HISS gives Mn substituting for Co (site 1 of 2) in Ca$_3$Co$_2$O$_6$ [R$\bar{3}$c, No. 167] (1 out of 8) a theoretical widest gap near the Fermi level of 3.248 eV, a theoretical gap between filled and empty levels of 3.248 eV, a net spin moment of the cell of 14 μB and a largest spin moment on one atom of 3.158 μB. Measurements on Ca3Co2O6 (R-3c) find a band gap of 1.55 eV (film, 100 nm, optical absorption).
RS-DDH predicts that AuKMgSe$_2$ [P2/c, No. 13] has a theoretical widest gap near the Fermi level of 3.614 eV and a theoretical gap between filled and empty levels of 3.614 eV.
DD-RSH-CAM gives Ge substituting for P in ferroelectric potassium dihydrogen phosphate (1 out of 4) (remark: doubtful) a theoretical widest gap near the Fermi level of 6.258 eV. When undoped KH2PO4 (I-42d) is measured, the band gap is 6.95 eV (298 K).
r2SCAN+D3(BJ)-ATM predicts that Bi substituting for Cd (site 1 of 3) in Cd$_2$Te$_3$Zn [C2, No. 5] (8.33% Bi doping) has a theoretical widest gap near the Fermi level of 1.170 eV and a theoretical gap between filled and empty levels of 0.000 eV.
GGA-PBEsol predicts that Ce substituting for Ca in calcium fluoride [Fm$\bar{3}$m, No. 225] (1 out of 8) has a theoretical widest gap near the Fermi level of 6.807 eV and a theoretical gap between filled and empty levels of 0.000 eV. Experiment gives undoped CaF2 (fluorite, Fm-3m) a band gap of 12.2 eV (low temperature).
HSE gives Rb2Ag2ZrSe2Te2 [C2] a theoretical widest gap near the Fermi level of 2.430 eV and a theoretical gap between filled and empty levels of 2.430 eV.
r²SCAN gives InSSe [P2$_1$/c, No. 14] a theoretical widest gap near the Fermi level of 1.655 eV and a theoretical gap between filled and empty levels of 1.655 eV.
MS-B86bl gives P substituting for N (6-fold site) in wurtsalt N$_2$ZnZr [P3m1, No. 156] (1 out of 18) a theoretical widest gap near the Fermi level of 1.941 eV and a theoretical gap between filled and empty levels of 1.941 eV.
evGW0@r2SCAN predicts that Zn2TiO4 [P4322] has a theoretical widest gap near the Fermi level of 5.186 eV and a theoretical gap between filled and empty levels of 5.186 eV. Experiment gives Zn2TiO4 (cubic inverse spinel, Fd-3m) an optical gap of 3.44 eV (direct Tauc plot, phase assigned within multiphase powder, diffuse reflectance Tauc plot).
B3LYP predicts that the neutral H interstitial in AsCuPbS$_3$ [Pmn2$_1$, No. 31] (24-atom host supercell) has a theoretical widest gap near the Fermi level of 1.335 eV, a theoretical gap between filled and empty levels of 1.335 eV, a net spin moment of the cell of 1 μB and a largest spin moment on one atom of 0.329 μB. In experiments on undoped AsCuPbS3 (Pmn21), the band gap is 1.33 eV (295 K).
MVS predicts that Ga substituting for Mg in Cd$_2$HgMgSe$_4$ [I$\bar{4}$2m, No. 121] (20% Ga doping) has a theoretical widest gap near the Fermi level of 1.801 eV and a theoretical gap between filled and empty levels of 0.000 eV.
PBE0 predicts that cesium octahydrotriborate [Cmcm, No. 63] has a theoretical widest gap near the Fermi level of 7.929 eV and a theoretical gap between filled and empty levels of 7.929 eV.